Calculated properties

compound & symmetry & case & functional & remark & result & experiment \\
\hline
tetragonal ZrGd3O & #115 & -4.5% uniaxial strain along [001], other dimensions held & LDA+U & - & net moment 0.00 μB per atom & - \\
trigonal Zr2S3Te & #156 & - & HSE12s & - & density of states within about 0.2 eV of the Fermi level 0.162 states/eV per atom & - \\
FrTl2NbS4 & I-42m & -0.8% uniaxial strain along [110] & r2SCAN+D3(BJ)-ATM & - & computed band gap 2.83 eV & - \\
trigonal Ga2Au2MgSr & #164 & - & HSE06 & - & energy of formation -0.60 eV per atom & - \\
TaIrSi & F-43m & -1.5% biaxial strain in the (001) plane & r²SCAN & without LO-TO splitting & top optical phonon 302 cm⁻¹ & - \\
hexagonal RhTiP & #189 & - & MACE-MPA-0 (machine-learned potential) & - & bulk modulus 175 GPa & - \\
orthorhombic AlAgNiCo & #25 & - & MS-B86bl & - & volume 13.2 Å³ per atom & - \\
Hg2Zn3S2Te3 & R3m & - & r²SCAN & without LO-TO splitting & top optical phonon 317 cm⁻¹ & - \\
tetragonal Zn4Au2Rh & #139 & - & PBEsol & - & density of states within about 0.2 eV of the Fermi level 0.286 states/eV per atom; shear modulus (Hill average) 52.05 GPa; Young's modulus (Hill average) 138.7 GPa; elastic constant C11 237.4 GPa; elastic constant C12 62.46 GPa; elastic constant C13 113.1 GPa & - \\
rhombohedral TlKI2 & #160 & - & SG4 & - & mean electron mass 0.36 electron masses & - \\
monoclinic CaH4Se2Br2 & #12 & - & vdW-DF-cx & without LO-TO splitting & top optical phonon 2184 cm⁻¹ & - \\
tetragonal Ru2La2GeSi & #99 & - & PBEsol & - & bulk modulus 80 GPa & - \\
tetragonal Al2CuPd & #123 & - & rev-vdW-DF2 & - & lowest optical phonon at the zone centre (negative if imaginary) 73.86 cm⁻¹ & - \\
trigonal Zn5MgO6 & #164 & at 6 GPa & r2SCAN+D3(BJ)-ATM & without LO-TO splitting & top optical phonon 644 cm⁻¹ & - \\
rhombohedral Pb4Sn5Si & #160 & - & MACE-MPA-0 (machine-learned potential) & without LO-TO splitting & top optical phonon 269 cm⁻¹ & - \\
cubic Rb3PTe4 & #217 & - & TPSSh & - & computed band gap 1.44 eV & - \\
tetragonal InK3Br4 & #139 & +3.6% biaxial strain in the (001) plane, other dimensions held & GW (G₀W₀@PBEsol) & - & computed smallest direct gap 4.174 eV & - \\
tetragonal Pd2Si (palladium silicide) & #139 & - & r²SCAN & without LO-TO splitting & top optical phonon 310 cm⁻¹ & - \\
tetragonal Sc2O & #129 & - & r²SCAN & - & lowest optical phonon at the zone centre (negative if imaginary) 166.7 cm⁻¹ & - \\
cubic SnPt4Zr & #216 & on the lattice of ZrNi4Sn & HSE06 & - & computed band gap 0.00 eV & - \\
cubic IrMn3 & #221 & - & PET-OMat-S (machine-learned potential) & - & energy of formation -0.19 eV per atom & - \\
hexagonal Nb2Hf & #187 & - & MACE-MPA-0 (machine-learned potential) & - & elastic constant C11 197.6 GPa; elastic constant C12 131.1 GPa; elastic constant C13 115.1 GPa; elastic constant C33 204.8 GPa; elastic constant C44 -7.17 GPa & - \\
epsilon-indium monoselenide & - & +2.4% uniaxial strain along [0001] & HSE06+D3 & - & computed smallest direct gap 1.391 eV & unstrained InSe (P-6m2): band gap = 1.31 eV (4 K, near-band-edge photoluminescence peak) \\
tetragonal Mn4BC & #97 & - & r²SCAN & without LO-TO splitting & top optical phonon 634 cm⁻¹ & - \\
TiP-type zirconium monoarsenide & - & +1.8% shear strain between [11-20] and [0001] & r²SCAN & - & resistivity at 300 K 37.5 μΩ cm & unstrained ZrAs (P63/mmc): resistivity = 393 μΩ cm (powder, 300 K, four-lead) \\
MgCd2Zn2O5 & Imm2 & - & PBEsol & - & computed band gap 0.35 eV & - \\
Cd2Be2S3Se & Amm2 & at 2.5 GPa & PBEsol & - & lowest optical phonon at the zone centre (negative if imaginary) 44.11 cm⁻¹; mean electronic relative permittivity 6.300; long-wavelength refractive index (mean over directions) 2.510 & - \\
tetragonal HgCu2SiSe4 & #121 & - & HSE06 & - & mean electron mass 0.11 electron masses & - \\
rhombohedral Rh3InBa2O8 & #160 & - & PBEsol & doubtful & mean electron mass 0.78 electron masses & - \\
hexagonal Sn3Au2Sc3 & #189 & - & PBEsol & - & elastic constant C33 115.1 GPa; elastic constant C44 60.31 GPa; Poisson's ratio (Hill average) 0.279; longitudinal speed of sound in a polycrystal 4.187 km/s; transverse speed of sound in a polycrystal 2.317 km/s; elastic Debye temperature 279.8 K & - \\
rhombohedral LaNaTe2 & #166 & - & PBEsol+D3(BJ) & - & volume 31.4 Å³ per atom & - \\
MgHgSi2As4 & I-4 & - & r²SCAN & - & elastic Debye temperature 297.6 K & - \\